Experiment gives Sb2Te2Se (R-3m) a bulk modulus of 44 GPa (powder, high-pressure X-ray diffraction).
Q: What does PET-OMat-S+D3(BJ) (machine-learned potential) give for Sb2Te2Se [Cm]?
A: The bulk modulus B0 is 37 GPa.